Computed values

B₇Co₄Nb₃ (space group Cmcm); DFT (r2SCAN); mean atomic volume: 9.2 Å^3/atom; vs experimental value: volume = 9.40 Å³/atom (diffraction)
Ag₂CuS₄Sb (space group I4̄2m); DFT (r2SCAN); mean atomic volume: 22.4 Å^3/atom
Ba₃CrSe₅ (space group P6₃/mcm); DFT (r2SCAN); mean atomic volume: 28.1 Å^3/atom
Ruddlesden-Popper Mn₂O₇Sr₃; DFT (r2SCAN); mean atomic volume: 12.0 Å^3/atom
K₂O₆S₃ (space group Pnma); DFT (r2SCAN); mean atomic volume: 17.5 Å^3/atom; vs experimental value: volume = 17.43 Å³/atom (diffraction)
CGaTa₂ MAX phase; DFT (r2SCAN); mean atomic volume: 14.2 Å^3/atom
As₂CaCd₂ (space group P3̄m1); r²SCAN+rVV10; mean atomic volume: 23.8 Å^3/atom; vs experimental value: volume = 23.99 Å³/atom (diffraction)
Cd₂I₆Mn (space group P3̄1m); r²SCAN+U+rVV10; mean atomic volume: 35.3 Å^3/atom